Simulation summary

r²SCAN gives pyrochlore iridate Lu₂Ir₂O₇ an incompressibility of 226 GPa. In the lab, Lu2Ir2O7 (Fd-3m) shows a bulk modulus of 210.4 GPa (pyrochlore, powder, 300 K, high-pressure synchrotron XRD).